{"formula": "ordered Si0.5Sn0.5", "sg": "P63mc", "case": "(0001) in-plane biaxial strain of +2.25%", "xc": "DFT (r2SCAN)", "volume [Å³ per atom]": 28.2}
{"formula": "Au5Sn", "sg": "R32", "xc": "DFT-PBEsol", "volume [Å³ per atom]": 17.9, "observed": "volume 17.88 Å³/atom (diffraction)"}
{"formula": "zinc-blende mercuric selenide", "sg": "F-43m", "xc": "DFT-PBE", "volume [Å³ per atom]": 30.7, "observed": "volume 27.98 Å³/atom (diffraction)"}
{"formula": "TlH3", "sg": "Pm-3m", "xc": "PET-OMat-S (machine-learned potential)", "volume [Å³ per atom]": 15.2}
{"formula": "ScCuS2", "sg": "P3m1", "xc": "DFT-PBE", "volume [Å³ per atom]": 18.4, "observed": "volume 18.40 Å³/atom (diffraction)"}
{"formula": "lanthanum yttrium oxide", "sg": "P-6m2", "xc": "DFT-PBE", "volume [Å³ per atom]": 21.0}
{"formula": "B2 cobalt aluminide", "sg": "Pm-3m", "xc": "AM05", "volume [Å³ per atom]": 11.2}
{"formula": "hcp cadmium metal", "case": "under 2 GPa", "xc": "DFT (r2SCAN)", "volume [Å³ per atom]": 20.9, "observed": "Cd (P63/mmc) at ambient pressure: volume 21.59 Å³/atom (diffraction)"}
{"formula": "orthorhombic barium chloride", "xc": "DFT (LDA)", "volume [Å³ per atom]": 27.0, "observed": "volume 29.24 Å³/atom (diffraction)"}
{"formula": "rock-salt lithium hydride", "xc": "DFT (LDA)", "volume [Å³ per atom]": 7.5, "observed": "volume 8.16 Å³/atom (diffraction)"}
{"formula": "NbCu", "sg": "P63/mmc", "xc": "PET-OMAD-S (machine-learned potential)", "volume [Å³ per atom]": 16.1}
{"formula": "hexagonal sodium phosphide", "sg": "P63/mmc", "case": "(0001) in-plane biaxial strain of -1%", "xc": "PBEsol+D3(BJ)", "volume [Å³ per atom]": 21.2, "observed": "unstrained Na3P (P63/mmc): volume 23.32 Å³/atom (165 K, diffraction)"}